ZrSi₃ (P4/mmm)
functional: r2SCAN
cell volume per atom: 16.1 A^3/atom

Ac₃BiTe₃ (R3c)
functional: HSE06
calculated minimum direct energy gap: 1.13 eV

FeNbO₂F₄ (Pc)
functional: r²SCAN+U+rVV10
calculated E_gap: 1.63 eV

ordered In₀.₂Al₀.₈As (C2)
functional: r²SCAN+rVV10
energy above the convex hull of competing phases: 5 meV per atom

TiTa7Fe4Ir6Sn8 (P-4m2)
functional: r2SCAN
density: 12.77 g/cc
energy above the convex hull of competing phases: 48 meV per atom
energy of cohesion: 6.11 eV/atom
Fermi-level density of states: 0.11 per eV per atom

V₉Os₃Ir₂B₂₂ (P6̄m2)
functional: r2SCAN
modulus of rigidity (G): 221 GPa
Young's modulus E: 533 GPa

Hf₃MoN₆ (Pnma)
functional: r2SCAN
formation enthalpy: -1.37 eV/atom

RhOSe (Iba2)
functional: r²SCAN+rVV10
density: 7.61 g/cc
energy above the convex hull of competing phases: 89 meV per atom
energy of cohesion: 4.47 eV/atom
Fermi-level density of states: 0.56 per eV per atom

Cs2Ag2SiF12 (C2/m)
functional: r2SCAN
net spin moment: 0.00 Bohr magnetons per atom

BaZr(BO3)2 (R-3)
functional: r2SCAN
compression modulus: 97 GPa

MnFe₅ (P6/mmm)
functional: r2SCAN
net spin moment: 2.93 Bohr magnetons per atom

V₂OF₂ (P3̄m1)
functional: r²SCAN+rVV10
formation enthalpy: -2.68 eV/atom

ZnNiCr₄Te₈ (F4̄3m), (311) slab
functional: r2SCAN
γ_surf: 0.59 J m⁻²

TaFe₂ (P6₃/mmc), (112̄3) slab
functional: r2SCAN
γ_surf: 2.98 J m⁻²

Mn₂AlGe (P4/mmm)
functional: r2SCAN
magnetization allowing for noncollinear spins: 0.00 T
EFM − E_min (minimum over collinear and non-collinear orders): 147 meV per magnetic atom

CoNb₈N₉ (P6̄m2)
functional: PBEsol
cell volume per atom: 11.0 A^3/atom

Ca₂ZrO₃ (P6₃/mmc)
functional: r²SCAN+rVV10
density: 4.75 g/cc
energy above the convex hull of competing phases: 69 meV per atom
energy of cohesion: 6.27 eV/atom

PtZrIrS₅ (P2/m)
functional: r²SCAN+rVV10
cell volume per atom: 19.5 A^3/atom

CsZr₃F₁₃ (P6₃mc)
functional: r2SCAN
formation enthalpy: -3.94 eV/atom

W₂RhZn (Pmmn)
functional: r2SCAN
net spin moment: 0.00 Bohr magnetons per atom

TiGeNbTe₄ (P1̄)
functional: r²SCAN+rVV10
density: 6.52 g/cc
energy above the convex hull of competing phases: 33 meV per atom
energy of cohesion: 4.28 eV/atom
Fermi-level density of states: 0.20 per eV per atom

monoclinic Cr₃S₄
functional: HSE06
calculated minimum direct energy gap: 0.69 eV

SrNi₆PtAl₆O₁₈ (R3̄), (31̄2̄1) slab
functional: r2SCAN
ionization potential: 4.28 eV

Cu₃VO₆ (P1̄)
functional: r2SCAN
density: 5.04 g/cc
energy above the convex hull of competing phases: 26 meV per atom
energy of cohesion: 4.66 eV/atom

GaOsO₄ (Cmmm)
functional: HSE06
calculated minimum direct energy gap: 1.07 eV

Cu₅MnFe₄In₁₀O₂₅ (Amm2)
functional: r²SCAN+U
compression modulus: 165 GPa

Mg₃Co₄Ge₃ (Cm)
functional: r2SCAN
density: 6.19 g/cc
energy above the convex hull of competing phases: 108 meV per atom
energy of cohesion: 3.65 eV/atom
Fermi-level density of states: 0.39 per eV per atom

Cr₉Te (P4/mmm)
functional: r²SCAN+rVV10
remark: the magnetic order is undecided
net spin moment: 0.40 Bohr magnetons per atom

DyCoGe (Pnma)
functional: r2SCAN
formation enthalpy: -0.65 eV/atom

TiTaS₆ (P1̄), double counting: fixed, bands: pbesol, kelvin: 600
functional: PBEsol+DMFT at 600 K with a fixed double counting
smaller of the magnetic-ion shares of the valence and conduction band edge states in DMFT, taken as 0 when no gap exists or a wide band sets it: 0.00 %

antiperovskite Mn₃SnN
functional: r2SCAN
remark: the magnetic order is undecided
highest magnetic moment on any atom: 3.17 μB
saturation magnetic polarisation Js: 0.00 T
magnitude of the spin polarization at the Fermi level: 0.00 %
FM stabilisation energy against the most favourable competing order: -194.9 meV per magnetic atom
experiment: ordered moment = 2.5 μB (powder, for Mn, 250 K, neutron diffraction), saturation moment per atom = 0.396 μB (perovskite, ferromagnetic, per Mn atom)

Co₃Pd₄ (I4/mmm)
functional: r2SCAN
density: 10.73 g/cc
energy above the convex hull of competing phases: 27 meV per atom
energy of cohesion: 4.36 eV/atom
Fermi-level density of states: 1.00 per eV per atom